{"formula": "calcium silver arsenide CaAgAs", "sg": "P63/mmc", "case": "+2% uniaxial strain along [11-20]", "xc": "r²SCAN", "strain energy per atom [meV atom⁻¹]": 2.717, "σ (uniaxial, tension positive) [GPa]": 1.967}
{"formula": "yttrium aluminum oxide Y3AlO6", "sg": "R3", "xc": "SevenNet-0 (machine-learned potential)", "single-crystal elastic constant C44 [GPa]": 68.29, "Poisson's ratio (Hill)": 0.301, "vL (polycrystal) [km/s]": 6.775, "shear sound speed (polycrystalline) [km/s]": 3.618, "θD^el [K]": 510.9}
{"formula": "PtSeS", "sg": "P3m1", "case": "-1.5% biaxial strain in the (0001) plane", "xc": "rev-vdW-DF2", "atomic volume [Å3/atom]": 19.5}
{"formula": "magnesium lanthanum germanide MgLa2Ge2", "sg": "P4/mbm", "xc": "BLYP", "calculated band-gap energy [eV]": 0.00}
{"formula": "Bi3SbTe6", "sg": "R3m", "case": "-0.5% biaxial strain in the (0001) plane", "xc": "rev-vdW-DF2", "calculated band-gap energy [eV]": 0.22}
{"formula": "WVCAs", "sg": "R3m", "xc": "GGA-PBE", "atomic volume [Å3/atom]": 12.9}
{"formula": "HfSiO4", "sg": "Cmmm", "case": "at 6 GPa", "xc": "r²SCAN", "atomic volume [Å3/atom]": 9.9, "measured": "HfSiO4 (I41/amd) at ambient pressure: volume 10.73 Å³/atom (diffraction)"}
{"formula": "1T'-TaTe2", "sg": "C2/m", "case": "+2% uniaxial strain along [100]", "xc": "LDA (VWN)", "density of electronic states g(E) within roughly 0.2 eV on either side of the Fermi level [states/eV per atom]": 0.360}
{"formula": "hexagonal BiNa3", "sg": "P63/mmc", "xc": "r²SCAN", "atomic volume [Å3/atom]": 29.3}
{"formula": "cobalt tungsten rhenium oxide Co2WReO8", "sg": "P2", "xc": "GGA-PBEsol", "density of electronic states g(E) within roughly 0.4 eV on either side of the Fermi level [states/eV per atom]": 0.537, "spin polarization P close to the Fermi level [%]": -96.94, "maximum site-projected spin moment [μ_B]": 2.347}
{"formula": "FeCo3S8", "sg": "R-3", "case": "+1% biaxial strain in the (0001) plane", "xc": "GGA-PBE", "calculated band-gap energy [eV]": 0.00}
{"formula": "TaGe2", "sg": "I4/mmm", "case": "at 3 GPa", "xc": "GGA-PBEsol", "atomic volume [Å3/atom]": 15.6, "measured": "TaGe2 (P6222) at ambient pressure: volume 15.79 Å³/atom (diffraction)"}
{"formula": "B2 LuMg", "sg": "Pm-3m", "xc": "GGA-PBE", "density of electronic states g(E) within roughly 0.2 eV on either side of the Fermi level [states/eV per atom]": 1.032, "Fermi velocity averaged over the Fermi surface [10⁵ m/s]": 4.156}
{"formula": "α-AlLiO2", "xc": "GGA-PBE", "length of lattice vector a [Å]": 2.825, "lattice constant c [Å]": 14.34, "D_calc [g/cm³]": 3.314, "mean distance to the closest neighbouring atom [Å]": 1.977, "minimum first-shell distance around Al [Å]": 1.929, "largest Al–ligand distance in the first coordination shell [Å]": 1.929, "measured": "a = 2.801, c = 14.214 Å (α, NaHF2 type), density 3.4 g/cm³ (α, theoretical density)"}
{"formula": "GaAlN2", "sg": "R3m", "case": "+3% biaxial strain in the (0001) plane", "xc": "PET-MAD-S 1.6 (machine-learned potential)", "remark": "without LO-TO splitting", "top zone-centre optical mode [1/cm]": 709}
{"formula": "GaPO4", "sg": "C2221", "case": "+0.8% uniaxial strain along [010]", "xc": "GGA-PBEsol", "directionally averaged hole effective mass (harmonic mean) [mₑ]": 3.515, "strain energy per atom [meV atom⁻¹]": 0.103, "σ (uniaxial, tension positive) [GPa]": 0.257}
{"formula": "barium tin sulfide BaSnS3", "sg": "R3m", "xc": "PET-OMat-S (machine-learned potential)", "ΔHf [eV atom⁻¹]": -0.69}
{"formula": "Ba8Sb4OH2", "sg": "I4/mmm", "case": "-2.4% biaxial strain in the (001) plane", "xc": "PET-OMat-S (machine-learned potential)", "atomic volume [Å3/atom]": 33.9}
{"formula": "VNbC", "sg": "P2/m", "xc": "GGA-PBE", "density of electronic states g(E) within roughly 0.2 eV on either side of the Fermi level [states/eV per atom]": 0.411}
{"formula": "GaBAsSb", "sg": "R3m", "xc": "rev-vdW-DF2", "calculated band-gap energy [eV]": 0.00}
{"formula": "TaLi2SbO6", "sg": "C2/m", "xc": "PBE+U", "atomic volume [Å3/atom]": 12.5}
{"formula": "thallium scandium sulfide TlScS2", "sg": "P63/mmc", "case": "-1% biaxial strain in the (0001) plane", "xc": "PET-OMAD-S (machine-learned potential)", "strain energy per atom [meV atom⁻¹]": 1.446, "mean in-plane normal stress in the tension-positive convention [GPa]": -1.053}
{"formula": "Al2Ga4P3As3", "sg": "Cm", "xc": "PET-OMat-S (machine-learned potential)", "atomic volume [Å3/atom]": 22.2}
{"formula": "InGa2Al5N8", "sg": "P-42m", "xc": "GGA-PBE", "length of lattice vector a [Å]": 4.521, "lattice constant c [Å]": 9.012, "D_calc [g/cm³]": 4.519, "mean distance to the closest neighbouring atom [Å]": 1.933}
{"formula": "strontium zirconium hafnium oxide Sr3Zr2HfO9", "sg": "P4/mmm", "xc": "GGA-PBE", "atomic volume [Å3/atom]": 14.4}
{"formula": "ZrTiO4", "sg": "C2/m", "case": "-0.75% biaxial strain in the (010) plane", "xc": "r²SCAN", "lowest zone-center optical phonon frequency (negative if imaginary) [1/cm]": 107.0}
{"formula": "NaMgHBr2", "sg": "Pmmm", "case": "at 5 GPa", "xc": "GGA-PBE", "length of lattice vector a [Å]": 3.596, "unit-cell parameter b [Å]": 3.644, "lattice constant c [Å]": 7.278, "D_calc [g/cm³]": 3.624, "mean distance to the closest neighbouring atom [Å]": 2.402, "mean Mg-site bond distance (CN = 2) [Å]": 1.798}
{"formula": "indium gallium aluminum nitride InGa4Al3N8", "sg": "Cm", "case": "+1% uniaxial strain along [001]", "xc": "GGA-PBEsol", "calculated band-gap energy [eV]": 1.72}
{"formula": "Ba2PbHf3O9", "sg": "P4/mmm", "case": "at 5 GPa", "xc": "r²SCAN", "remark": "doubtful", "directionally averaged hole effective mass (harmonic mean) [mₑ]": 1.563}
{"formula": "Nb3CN2", "sg": "P-6m2", "case": "-1.5% biaxial strain in the (0001) plane", "xc": "GGA-PBE", "density of electronic states g(E) within roughly 0.2 eV on either side of the Fermi level [states/eV per atom]": 0.401, "strain energy per atom [meV atom⁻¹]": 11.27, "mean in-plane normal stress in the tension-positive convention [GPa]": -10.97}
{"formula": "SnSiSe4", "sg": "F-43m", "xc": "revPBE", "density of electronic states g(E) within roughly 0.2 eV on either side of the Fermi level [states/eV per atom]": 2.056}
{"formula": "alpha-Ga2O3", "case": "-0.75% uniaxial strain along [1-100]", "xc": "GGA-PBEsol", "calculated smallest direct gap [eV]": 2.937, "measured": "unstrained Ga2O3 (α (corundum), R-3c): smallest direct gap 5.3 eV"}